{"formula": "HfZr2Co9", "sg": "R-3m", "case": "(0001)-plane biaxial strain: +1%", "xc": "DFT-r2SCAN", "mean atomic volume [Å^3/atom]": 12.8}
{"formula": "Sc4SeS4", "sg": "C2/m", "xc": "PET-MAD-S 1.6 (machine-learned potential)", "mean atomic volume [Å^3/atom]": 20.4}
{"formula": "AuAlO2", "sg": "I-42d", "xc": "r2SCAN+rVV10", "mean atomic volume [Å^3/atom]": 12.8}
{"formula": "ordered Mg0.75Zn0.25S0.25Te0.75", "sg": "R3m", "xc": "DFT-r2SCAN", "mean atomic volume [Å^3/atom]": 29.4}
{"formula": "Si2CSn", "sg": "Pmm2", "case": "at 3 GPa", "xc": "DFT-r2SCAN", "mean atomic volume [Å^3/atom]": 16.4}
{"formula": "Pt4MgGa5", "sg": "Cm", "case": "uniaxial [001] strain of -1%", "xc": "DFT-HSE06", "mean atomic volume [Å^3/atom]": 16.5}
{"formula": "HgGaCl4", "sg": "P-1", "case": "under 1 GPa", "xc": "PET-MAD-S 1.6+D3(BJ) (machine-learned potential)", "mean atomic volume [Å^3/atom]": 25.2}
{"formula": "SrLa2Se2F4", "sg": "I4/mmm", "xc": "SevenNet-0+D3(BJ) (machine-learned potential)", "mean atomic volume [Å^3/atom]": 18.8}
{"formula": "InSb (indium(III) antimonide)", "sg": "Cmcm", "case": "(100)-plane biaxial strain: +2%", "measured": "unstrained InSb (F-43m): volume = 34.12 Å³/atom (diffraction)", "xc": "DFT (LDA)", "mean atomic volume [Å^3/atom]": 28.0}
{"formula": "Ir2PtCu", "sg": "P4/mmm", "xc": "r2SCAN+rVV10", "mean atomic volume [Å^3/atom]": 13.7}
{"formula": "Ca4AgSnN2", "sg": "Amm2", "xc": "DFT-PBEsol", "mean atomic volume [Å^3/atom]": 20.7}
{"formula": "B5AlP5As", "sg": "P3m1", "case": "uniaxial [11-20] strain of -1.5%", "xc": "DFT-PBEsol", "mean atomic volume [Å^3/atom]": 13.0}
{"formula": "CaPt4O8", "sg": "R-3m", "xc": "DFT-PBEsol", "mean atomic volume [Å^3/atom]": 14.4}
{"formula": "hexagonal zinc(II) selenide", "case": "uniaxial [11-20] strain of +1.5%", "measured": "unstrained ZnSe (P63mc): volume = 22.39 Å³/atom (diffraction)", "xc": "DFT-HSE06", "mean atomic volume [Å^3/atom]": 23.3}
{"formula": "Na2Al2As3", "sg": "P21/c", "measured": "volume = 22.70 Å³/atom (diffraction)", "xc": "DFT-PBEsol", "mean atomic volume [Å^3/atom]": 22.4}
{"formula": "Sc2RuIr", "sg": "Fm-3m", "xc": "r2SCAN+rVV10", "mean atomic volume [Å^3/atom]": 16.2}